First-principles data

SiO<sub>2</sub> in Ima2, at 16 GPa
functional: non-SCC DFTB (tight binding)
volume per atom: 10.4 Å3/atom
measured: SiO2 (P3121) at ambient pressure: volume = 12.56 Å³/atom (diffraction)

Cs2PNO6 in Pm, -2% biaxial strain in the (100) plane
functional: PBEsol
volume per atom: 22.0 Å3/atom

PbSrTi2O6 in P4/mmm, at 10 GPa
functional: MACE-MPA-0 (machine-learned potential)
volume per atom: 11.8 Å3/atom

ordered Hf<sub>0.5</sub>Zr<sub>0.5</sub>Ge<sub>0.5</sub>Sn<sub>0.5</sub>O<sub>4</sub> in I-4
functional: PBE
volume per atom: 11.2 Å3/atom